First-principles data

optB88-vdW gives portlandite (Ca(OH)$_{2}$) a volume per atom of 10.7 Å^3/atom. Experiment gives Ca(OH)2 (P-3m1) a volume of 10.96 Å³/atom (298 K, diffraction). B3LYP predicts that fluorite ThO$_{2}$ has a volume per atom of 15.0 Å^3/atom. Measurements on ThO2 (Fm-3m) find a volume of 14.57 Å³/atom (diffraction). BEEF-vdW gives minium (Pb$_{3}$O$_{4}$) a volume per atom of 20.3 Å^3/atom. Experimentally, it has a volume of 18.20 Å³/atom (293 K, diffraction). optB88-vdW gives Ni2B [I4/mcm] a volume per atom of 8.8 Å^3/atom. When it is measured, the volume is 8.82 Å³/atom (diffraction). DFT (PBEsol) gives green phase BaY$_{2}$CuO$_{5}$ a volume per atom of 13.4 Å^3/atom. Measurements on it find a volume of 13.66 Å³/atom (diffraction). r²SCAN0 gives Mg$_{3}$Al$_{2}$Si$_{3}$O$_{12}$ [Ia$\bar{3}$d] a volume per atom of 9.2 Å^3/atom. When it is measured, the volume is 9.39 Å³/atom (diffraction). vdW-DF-cx gives Pb$_{4}$Ga$_{4}$GeS$_{12}$ [P$\bar{4}$2$_{1}$c] a volume per atom of 23.1 Å^3/atom. Experimentally, Pb4Ga4GeS12 (P-421c) has a volume of 23.43 Å³/atom (293 K, diffraction). DFT (LDA) predicts that Pr$_{2}$Te$_{4}$O$_{11}$ [C2/c] has a volume per atom of 14.6 Å^3/atom. In experiments on Pr2Te4O11 (C2/c), the volume is 15.30 Å³/atom (diffraction).